Simulation summary

| crystal | space group | case | functional | remark | result | measured |
|---|---|---|---|---|---|---|
| antifluorite Mg$_2$Ge | Fm$\bar{3}$m | lattice fixed to that of Mg$_2$Si | WC | doubtful: the gap is so narrow that the bands may be crossed or inverted | calculated direct gap E$_g$,dir 1.101 eV | unstrained Mg2Ge (antifluorite, Fm-3m): smallest direct gap = 1.64 eV (E0 transition at k = 0, tentative assignment, electroreflectance) |
| GeC5 | P3m1 | +1.2% biaxial strain in the (0001) plane | GW (G0W0@PBE) | - | calculated energy band gap 2.0 eV | - |
| AuMnSb | I$\bar{4}$m2 | - | PBE | - | mean atomic volume 22 Å3/atom | AuMnSb (F-43m): volume = 21.58 Å³/atom (diffraction) |
| Si$_5$C$_4$Ge | I$\bar{4}$ | - | PBE | - | c$_{13}$ 101.0 GPa; c$_{33}$ 307.7 GPa; c$_{44}$ 176.1 GPa; Hill-averaged Poisson ratio 0.174; H$_V$ (empirical estimate) 21.03 GPa; longitudinal wave speed c$_L$ in a polycrystal 9.978 km/s | - |